Calculated properties

| compound | space group | system | theory | remark | result | measured |
|---|---|---|---|---|---|---|
| BaLaPd2Ga2 | P-3m1 | (11-20) surface, 9.0 Å film | HSE06 hybrid DFT | doubtful: it includes the strain energy of another functional's geometry | γ_surf 0.80 J/m^2 | - |
| (010)-oriented silver gallium telluride surface | P21/c, no. 14 | 8.2 Å film | HSE06 hybrid DFT | - | average nearest-neighbor distance 2.630 Å; slab thickness d between the centres of the outermost atoms 7.171 Å; minimum interatomic distance 2.512 Å | - |
| Y2PdAg | P4/mmm, no. 123 | - | PET-MAD-S 1.6 (machine-learned potential) | - | average volume per atom 22.7 Å³ per atom | - |
| Zr4S7Se | Cm, no. 8 | - | HSE06+D3 | - | average volume per atom 23.7 Å³ per atom | - |
| (100)-oriented SnGe2 surface | I-4m2, no. 119 | 4.2 Å film, hydrogen-capped | r2SCAN meta-GGA | - | valence band maximum below the vacuum level 4.93 eV | - |
| In3As2Sb | P-3m1, no. 164 | neutral indium-on-arsenic antisite defect, 24-atom cell | PBEsol+D3(BJ) | - | average DOS within approximately ±0.4 eV of the Fermi level 0.470 states/eV per atom | - |
| Ru7CuAl6 | P4/mmm, no. 123 | cadmium atom occupying an aluminum lattice site (site 1 of 3), 16.7% Cd | r2SCAN meta-GGA | - | average DOS within approximately ±0.4 eV of the Fermi level 0.930 states/eV per atom | - |
| Sc2Rh5GaB2 | P4/mbm, no. 127 | carbon atom occupying a boron lattice site, 1 in 8 | HSE06 hybrid DFT | - | average DOS within approximately ±0.4 eV of the Fermi level 0.168 states/eV per atom | - |
| PbBiO2Cl | P21/m, no. 11 | arsenic atom occupying a bismuth lattice site, 1 in 8 | r²SCAN+rVV10 | - | energy of substitution 0.79 eV | - |
| SrAu4Zn6 | P-6m2, no. 187 | neutral zinc vacancy (11-fold site), 33-atom cell | TM | - | average DOS within approximately ±0.4 eV of the Fermi level 0.356 states/eV per atom | - |
| Gd3YCu2O8 | Amm2, no. 38 | - | MACE-MPA-0 (machine-learned potential) | - | average volume per atom 13.0 Å³ per atom | - |
| Fe2Hf3Si4 | C2/m | (010) surface, 7.8 Å film | HSEsol | - | calculated electronic band gap 0.00 eV | - |
| HfSc7As4 | I-42m | - | r2SCAN meta-GGA | - | volumetric mass density 5.522 g cm⁻³; average nearest-neighbor distance 2.783 Å; unit-cell parameter a 5.655 Å; c-axis lattice parameter 14.91 Å; average bond length from Sc to its 5 closest atoms 2.850 Å; average bond length from Hf to its 5 closest atoms 2.836 Å | - |
| (010)-oriented Cu2SiS3 surface | Imm2, no. 44 | 10.8 Å film | MS0 | doubtful: it includes the strain energy of another functional's geometry | γ_surf 0.23 J/m^2 | - |
| half-Heusler ScRhTe | - | nickel atom occupying a rhodium lattice site, 1 in 8 | r2SCAN meta-GGA | - | energy of substitution 1.69 eV | - |
| Y2Co2Ga | Cmmm | (100) surface, 3.7 Å film | r2SCAN meta-GGA | doubtful | work function φ 3.12 eV | - |
| YAu2Ga2 | Cmme | Cd substituting for Ga (4-fold site), 1 in 12 | r²SCAN+D3(BJ)+SOC | doubtful: it includes the strain energy of another functional's geometry | energy of substitution 0.59 eV | - |
| (100)-oriented Ti3PdAl2 surface | Cmmm, no. 65 | 9.5 Å film | HSE06 hybrid DFT | doubtful: it includes the strain energy of another functional's geometry | γ_surf 1.96 J/m^2 | - |
| ZrPdGe | Pnma, no. 62 | titanium atom occupying a zirconium lattice site, 12.5% Ti | HSE06 hybrid DFT | - | calculated gap between the highest occupied and lowest unoccupied levels 0.000 eV | - |
| Ti5Sn3O | P63/mcm, no. 193 | neutral oxygen self-interstitial, 36-atom cell, from the pure elements | DFT-LDA | doubtful: it includes the strain energy of another functional's geometry | defect formation enthalpy ΔHf -3.21 eV | - |
| Mn3Sn | P63/mmc, no. 194 | - | HSE06 hybrid DFT | - | calculated electronic band gap 0.00 eV | - |
| URhGa | P-62m, no. 189 | - | DFT (PBEsol) | - | unit-cell parameter a 6.734 Å; c-axis lattice parameter 4.069 Å | a = 7.006 Å (295 K) |
| GaAl5P3Sb3 | Pmm2, no. 25 | neutral aluminum vacancy (next to 4 P), 24-atom cell | HLE16 | doubtful: the moment doesn't fit the electron count, so bands are partly filled on this k-mesh | total spin magnetic moment of the cell 2.669 Bohr magnetons; maximum atom-resolved spin moment 0.413 Bohr magnetons | - |
| Sr2ZrTaO6 | Fm-3m | - | MACE-MPA-0 (machine-learned potential) | - | shear modulus (VRH average) 71.29 GPa; polycrystalline Young's modulus (Hill) 186.2 GPa; elastic constant C11 305.5 GPa; elastic constant C12 86.67 GPa; elastic constant C44 53.16 GPa; largest normal-mode wavenumber at the simulation cell's Brillouin-zone center 727.1 cm⁻¹ | - |